First-principles data

According to HSE06, YAlTe3 [Cmc2_1, No. 36] has a calculated least direct gap of 1.60 eV.
According to HSE06, SrMg5P4 [P-3m1, No. 164] has a calculated least direct gap of 2.68 eV and a calculated band gap with spin-orbit coupling of 1.88 eV.
At the r2SCAN level, CrNbO4 [I4_1md, No. 109] shows a calculated least direct gap of 1.90 eV. As measured, CrNbO4 (alloy, P42/mnm) has a band gap of 2.39 eV (UV-vis diffuse reflectance).
According to HSE06, NaLa(CO3)2 [Pmc21] has a calculated least direct gap of 6.76 eV.
According to HSE06, SnP2Se6 [R3, No. 146] has a calculated least direct gap of 1.64 eV.
At the HSE06 level, Rh2O3 [R-3c, No. 167] shows a calculated least direct gap of 2.71 eV. As measured, Rh2O3 (III, Pbca) has a band gap of 1.2 eV.
According to HSE06, zinc-blende GaSb [F-43m] has a calculated least direct gap of 0.88 eV. In the lab, it shows a band gap of 0.67 eV (298 K).
At the HSE06 level, Ag2S3 [C2/c, No. 15] shows a calculated least direct gap of 2.44 eV, a density of 3.97 g/cm³ and an energy above competing phases of 90 meV/atom.
According to HSE06+D3, As16S17 [P1, No. 1] has a calculated least direct gap of 2.41 eV, a density of 3.65 g/cm³ and an energy above competing phases of 34 meV/atom.
At the HSE06 level, Tl4GeS4 [Cc, No. 9] shows a calculated least direct gap of 2.66 eV.
According to HSE06, BaCaTe4 [P4/nbm, No. 125] has a calculated least direct gap of 1.55 eV.
At the HSE06 level, hexagonal Y2O2S [P-3m1, No. 164] shows a calculated least direct gap of 4.39 eV.